Calculations on PtGaSe (space group Pmn2_1) with DFT (r2SCAN) yield a magnetization M of 0.00 μB/atom. With r²SCAN+rVV10, we obtain for MoIn32Sn15Te16 (space group P-4) a crystallographic density D_x of 5.50 g/cm³, an energy relative to competing phases of 91 meV/atom, an E_coh per atom of 2.99 eV atom⁻¹ and a DOS(E_F) of 0.00 per eV per atom. Calculations on SrCa2Sn3Te6 (space group P-3m1) with DD-RSH-CAM with spin-orbit coupling yield a calculated band gap E_g of 1.31 eV. Calculations on CsTi3O6 (space group C2/m) with DFT (r2SCAN) yield a modulus of rigidity of 30 GPa and a Young's modulus E of 79 GPa. With DFT (r2SCAN), we obtain for Ta8Nb4N11 (space group R-3m) a crystallographic density D_x of 12.80 g/cm³, an energy relative to competing phases of 54 meV/atom, an E_coh per atom of 7.44 eV atom⁻¹ and a DOS(E_F) of 0.11 per eV per atom. Calculations on Ag2In6Ga2As7Te3 (space group C2) with DFT (r2SCAN) yield a modulus of rigidity of 22 GPa and a Young's modulus E of 59 GPa. Calculations on PbFCl-type YSF with DFT (r2SCAN) yield a compression modulus of 114 GPa. Calculations on CsNdNb2O7 (space group Pmc2_1) with DFT (PBEsol) yield a formation enthalpy of -2.88 eV atom⁻¹. With r²SCAN+rVV10, we obtain for Ba3Sr6In2As6Te3 (space group Aem2) a magnetization M of 0.00 μB/atom. With DFT (r2SCAN), we obtain for Zr3O (space group P321) a formation enthalpy of -1.44 eV atom⁻¹. With DFT (r2SCAN), we obtain for Sr2Pt (space group Pnma) a magnetization M of 0.00 μB/atom. Calculations on SnNb3O6 (space group P6_3/mcm) with DFT (r2SCAN) yield a crystallographic density D_x of 5.85 g/cm³, an energy relative to competing phases of 192 meV/atom, an E_coh per atom of 6.28 eV atom⁻¹ and a DOS(E_F) of 0.26 per eV per atom. Calculations on Mn5Ge3 (space group I4/mcm) with DFT (r2SCAN) yield a formation enthalpy of -0.17 eV atom⁻¹. With DFT (r2SCAN), we obtain for ZnBeSiO4 (space group R3) a formation enthalpy of -2.64 eV atom⁻¹. Calculations on AlGe (space group P-1) with DFT (r2SCAN) yield a formation enthalpy of 0.05 eV atom⁻¹. With r²SCAN+rVV10, we obtain for the (110) surface plane of ordered Mg0.25Zn0.75Se (space group P-43m) a semilocal EA of 3.99 eV and a depth of the valence band maximum below the vacuum level in semilocal DFT of 6.12 eV. Calculations on Cs2LiGaAs2 (space group Ibam) with HSE06+D3 yield an atomic volume of 26.9 Å3/atom. Calculations on Rb2NaRuBr6 (space group P2_1/c) with r²SCAN+rVV10 yield a formation enthalpy of -1.31 eV atom⁻¹. With r²SCANh, we obtain for Lu15Ti7WO39(OH) (space group P1) a magnetization M of 0.00 μB/atom. As measured, MoAl3 (Cm) has a volume of 15.11 Å³/atom (diffraction). With DFT (r2SCAN), we obtain for MoAl3 (space group Immm) (spin polarisation off) an atomic volume of 14.9 Å3/atom. With DFT (r2SCAN), we obtain for YHf2ZrN4 (space group P2_1/m) a magnetization M of 0.00 μB/atom. With r²SCANh, we obtain for Sr7Ag7CuHg(AsO4)8 (space group P1) an atomic volume of 14.9 Å3/atom. With hybrid DFT (HSE06), we obtain for LiGeSi3As4 (space group Pbam) a calculated band gap E_g of 1.22 eV. With DFT (r2SCAN), we obtain for Ti2FeIn2 (space group I4/mmm) an atomic volume of 18.3 Å3/atom. With DFT (r2SCAN), we obtain for BaTiW29Al4Ge2B32 (space group P2/m) a magnetization M of 0.00 μB/atom. With a learned potential (on structures that it relaxed and DFT didn't), we obtain for delafossite CuGaO2 (space group R-3m) (ion: O, by: vacancy, directions: 1) a MLIP migration energy for vacancy-mediated O diffusion along the most favorable pathway of 0.82 eV. Calculations on the (102) surface of Cs2(N3)I (space group P4/mbm) with r²SCAN+rVV10 yield a surface energy of 0.25 J/m2. With DFT (PBEsol), we obtain for Y4GaThS4 (space group I4/m) a crystallographic density D_x of 5.99 g/cm³, an energy relative to competing phases of 28 meV/atom and a DOS(E_F) of 0.41 per eV per atom. Calculations on CoNiGa2 (space group Fm-3m) with DFT (r2SCAN) yield a formation enthalpy of -0.28 eV atom⁻¹. Measurements on YPd2Sn (Fm-3m) find a volume of 18.96 Å³/atom (diffraction). With DFT (r2SCAN), we obtain for L21 YPd2Sn an atomic volume of 19.3 Å3/atom. With r²SCAN+rVV10, we obtain for the (201) surface plane of Cs4PdTe2Cl2 (space group Cmmm) a surface energy of 0.34 J/m2. Calculations on MnFeAs (space group F-43m) (double counting: fixed, kelvin: 600) with r²SCAN+DMFT at 600 K with a fixed double counting, paramagnetic yield a gap in the paramagnetic DMFT spectral function of 0.0 eV, a largest PM-state long-lived site magnetic moment along one axis calculated with DMFT of 2.77 μ_B and a maximum root-mean-square z component of the instantaneous local moment in DMFT of 3.16 μ_B.